{"compound": "In3GaPSb2As", "space_group": "Pmm2, orthorhombic", "method": "PBE+D3", "average volume per atom [Å^3/atom]": 30}
{"compound": "α-ZrSi", "method": "MACE-MPA-0 (machine-learned potential)", "average volume per atom [Å^3/atom]": 18, "measured": "volume = 17.41 Å³/atom (diffraction)"}
{"compound": "CoNi7Si4", "space_group": "P-3m1", "system": "at 5 GPa", "method": "SevenNet-0 (machine-learned potential)", "average volume per atom [Å^3/atom]": 11}
{"compound": "B2 ScAg", "space_group": "Pm-3m, cubic", "method": "rev-vdW-DF2", "average volume per atom [Å^3/atom]": 20, "measured": "volume = 19.86 Å³/atom (diffraction)"}
{"compound": "Ru3IrO8", "space_group": "Cmmm", "method": "MACE-MPA-0 (machine-learned potential)", "average volume per atom [Å^3/atom]": 11}
{"compound": "ordered CdTe0.25S0.75", "space_group": "P-43m, cubic", "system": "uniaxial [111] strain of +1.6%", "method": "DFT-LDA", "average volume per atom [Å^3/atom]": 27}
{"compound": "Cu2Al2SbPCl2", "space_group": "C2, monoclinic", "system": "(100) biaxial strain, ε = -0.8%", "method": "PET-OMat-S (machine-learned potential)", "average volume per atom [Å^3/atom]": 26}
{"compound": "KNbS3", "space_group": "R3m, rhombohedral", "method": "GGA-PBE", "average volume per atom [Å^3/atom]": 24}
{"compound": "24R-SiC", "system": "(0001) biaxial strain, ε = +0.75%", "method": "GGA-PBEsol", "average volume per atom [Å^3/atom]": 10, "measured": "unstrained SiC (24-layer polytype, R3m): volume = 10.37 Å³/atom (diffraction)"}
{"compound": "Ga5AlP4As2", "space_group": "P3m1, trigonal", "system": "uniaxial [11-20] strain of +1.6%", "method": "GGA-PBE", "average volume per atom [Å^3/atom]": 22}
{"compound": "ZrHfCN", "space_group": "Cm, monoclinic", "system": "(010) biaxial strain, ε = +1%", "method": "CHGNet 0.3.0 (machine-learned potential)", "average volume per atom [Å^3/atom]": 13}
{"compound": "ZnO", "space_group": "F-43m, cubic", "method": "rigid-ion Morse (force field)", "average volume per atom [Å^3/atom]": 12, "measured": "ZnO (P63mc): volume = 11.90 Å³/atom (293 K, diffraction)"}
{"compound": "Ag2CrFeO4", "space_group": "C2, monoclinic", "method": "PBE+U", "average volume per atom [Å^3/atom]": 13}
{"compound": "RbLiO", "space_group": "P63/mmc, hexagonal", "method": "MACE-MPA-0 (machine-learned potential)", "average volume per atom [Å^3/atom]": 16, "measured": "RbLiO (Pnma): volume = 17.11 Å³/atom (diffraction)"}
{"compound": "Cd2SnGeO6", "space_group": "R3, rhombohedral", "method": "GGA-PBE", "average volume per atom [Å^3/atom]": 12}
{"compound": "Sc3CoC4", "space_group": "Immm, orthorhombic", "system": "(001) biaxial strain, ε = +3%", "method": "PET-MAD-S 1.6 (machine-learned potential)", "average volume per atom [Å^3/atom]": 11, "measured": "unstrained Sc3CoC4 (Immm): volume = 11.11 Å³/atom (293 K, diffraction)"}
{"compound": "ordered Si2.5Ge0.5N4", "space_group": "Pm, monoclinic", "system": "uniaxial [100] strain of -1.5%", "method": "GGA-PBEsol", "average volume per atom [Å^3/atom]": 11}
{"compound": "Pb2In2O5", "space_group": "Ima2", "method": "GGA-PBEsol", "average volume per atom [Å^3/atom]": 16}
{"compound": "Hf7NbN8", "space_group": "C2/m, monoclinic", "method": "rSCAN", "average volume per atom [Å^3/atom]": 11}
{"compound": "In3Al3N2As4", "space_group": "P3m1, trigonal", "method": "GGA-PBEsol", "average volume per atom [Å^3/atom]": 21}
{"compound": "YNi2B2C", "space_group": "I4/mmm, tetragonal", "method": "PET-OMat-S (machine-learned potential)", "average volume per atom [Å^3/atom]": 11}
{"compound": "SiO2", "space_group": "Fddd, orthorhombic", "method": "GGA-PBE", "average volume per atom [Å^3/atom]": 14, "measured": "SiO2 (P3121): volume = 12.56 Å³/atom (diffraction)"}
{"compound": "ordered GeS0.25Se0.75", "space_group": "P4/mmm, tetragonal", "method": "PET-OMAD-S (machine-learned potential)", "average volume per atom [Å^3/atom]": 21}
{"compound": "CaF2", "space_group": "Fm-3m", "system": "-2% biaxial strain in the (001) plane", "method": "PBE+D3(BJ)", "average volume per atom [Å^3/atom]": 13, "measured": "unstrained CaF2 (Fm-3m): volume = 13.50 Å³/atom (100 K, diffraction)"}
{"compound": "HfMoN2", "space_group": "P-3m1, trigonal", "system": "(0001) biaxial strain, ε = -1.5%", "method": "PET-OMat-S (machine-learned potential)", "average volume per atom [Å^3/atom]": 11}
{"compound": "MgZnO2", "space_group": "R-3m", "system": "+1.5% uniaxial strain along [11-20]", "method": "rigid-ion Morse (force field)", "average volume per atom [Å^3/atom]": 9}
{"compound": "bct Sn", "space_group": "I4/mmm, tetragonal", "method": "PET-OMat-S (machine-learned potential)", "average volume per atom [Å^3/atom]": 28, "measured": "volume = 29.51 Å³/atom (diffraction)"}
{"compound": "ordered CdSe0.25Te0.75", "space_group": "P3m1, trigonal", "system": "(0001) biaxial strain, ε = -2%", "method": "r2SCAN meta-GGA", "average volume per atom [Å^3/atom]": 33}
{"compound": "Lu2MoN2O2", "space_group": "P-6m2, hexagonal", "system": "at 2.5 gigapascals", "method": "SevenNet-0 (machine-learned potential)", "average volume per atom [Å^3/atom]": 14}
{"compound": "Pt2Ni2GeSi", "space_group": "P-6m2", "method": "MACE-MPA-0 (machine-learned potential)", "average volume per atom [Å^3/atom]": 13}
{"compound": "Pd4GeSi3", "space_group": "Pm", "system": "+3.6% biaxial strain in the (001) plane", "method": "GGA-PBE", "average volume per atom [Å^3/atom]": 16}
{"compound": "Si6C", "space_group": "R3m, rhombohedral", "system": "uniaxial [11-20] strain of -2.25%", "method": "GGA-PBEsol", "average volume per atom [Å^3/atom]": 17}